LuAgO (P4/nmm) by SevenNet-l3i5 (machine-learned potential) -> heat of formation -2.06 eV per atom
CaSF (C2/m) by DFT-PBEsol (remark: doubtful: it relaxed to a cell whose proportions differ from the given one's by over 8%) -> heat of formation -2.67 eV per atom
Pt3SSe2Te3 (P3m1) by mBEEF (remark: doubtful: it includes the strain energy of another functional's geometry) -> heat of formation -0.32 eV per atom
CaYPt2 (P4/mmm) by RPA@r2SCAN -> heat of formation -1.08 eV per atom
FeIr2Mg3 (P4/mmm) by BEEF-vdW (remark: not the ground state) -> heat of formation -0.12 eV per atom
Cd3BAsO3 (P6_3/mmc) by DFT-PBEsol -> heat of formation -1.09 eV per atom
Li3As (Fm-3m) by DFT-r2SCAN -> heat of formation -0.78 eV per atom; vs expt.: Li3As (P63/mmc): formation enthalpy -340 kJ/mol
ScGaN2 (P4/nmm) by DFT-PBEsol -> heat of formation -1.09 eV per atom
WZn2Ag (P4/mmm) by r2SCAN+SOC -> heat of formation 0.14 eV per atom
vanadium aluminum carbide (R3m) by DFT-HSE06 (remark: doubtful: it includes the strain energy of another functional's geometry) -> heat of formation -0.63 eV per atom; vs expt.: V2AlC (P63/mmc): formation enthalpy -188.3 kJ/mol (298 K, from measured equilibrium temperature)
Ca4PbO5 (I4/m) by SevenNet-l3i5 (machine-learned potential) -> heat of formation -2.52 eV per atom
TaMoCo2 (Cmmm) by DFT-PBEsol -> heat of formation -0.06 eV per atom
BaLaNi2Ru2Ge4 (C222) by DFT-HSE06 -> heat of formation -0.59 eV per atom
BaTi2P2 (I4/mmm) by PET-OMat-S (machine-learned potential) -> heat of formation -1.04 eV per atom
Ge3BiGaTe6 (R3m) by r2SCAN+SOC (remark: doubtful: it includes the strain energy of another functional's geometry) -> heat of formation -0.09 eV per atom
CdBi2PbO6 (R3) by DFT-HSE06 -> heat of formation -0.98 eV per atom
TaWNb2S8 (P3m1) by r2SCAN+rVV10 (remark: doubtful: it includes the strain energy of another functional's geometry) -> heat of formation -1.18 eV per atom
BaSrMo2O8 (Pm) by DFT-HSE06 -> heat of formation -2.50 eV per atom
CuNi2Si (P4/mmm) by DFT-HSE06 (remark: doubtful: it includes the strain energy of another functional's geometry) -> heat of formation -0.30 eV per atom
AlSe (Fm-3m) by PET-MAD-S 1.6 (machine-learned potential) -> heat of formation -0.52 eV per atom
Sr2ScTaO6 (P4/mmm) by DFT (LDA) -> heat of formation -3.57 eV per atom
K3YNb2O8 (P-3m1) by r2SCAN+D3(BJ) -> heat of formation -2.86 eV per atom
W3Mo (P4/mmm) by PET-OMAD-S (machine-learned potential) -> heat of formation 0.00 eV per atom
Ta2WGe6 (C222) by r2SCAN+rVV10 -> heat of formation -0.08 eV per atom
lanthanum aluminate (P6_3/mmc) by DFT-HSE06 -> heat of formation -3.17 eV per atom; vs expt.: La2Al2O6 (R-3c): formation enthalpy -3588 kJ/mol (298 K)
RbCdP (P-6m2) by DFT-PBEsol -> heat of formation -0.32 eV per atom
HfWSe2Te2 (P3m1) by SCAN (remark: doubtful: it includes the strain energy of another functional's geometry) -> heat of formation -0.56 eV per atom
ScInAl2N4 (R3m) by vdW-DF-cx (remark: doubtful: it includes the strain energy of another functional's geometry) -> heat of formation -1.28 eV per atom
yttrium orthovanadate (P4/nbm) by RPA@r2SCAN -> heat of formation -3.11 eV per atom
Ta2Nb3WC4 (Pm) by DFT-PBEsol -> heat of formation -0.55 eV per atom
RuIrCuAl3 (P2/m) by DFT-r2SCAN -> heat of formation -0.47 eV per atom
Zn4Hg2Se2TeS3 (C2) by SevenNet-0 (machine-learned potential) -> heat of formation -0.50 eV per atom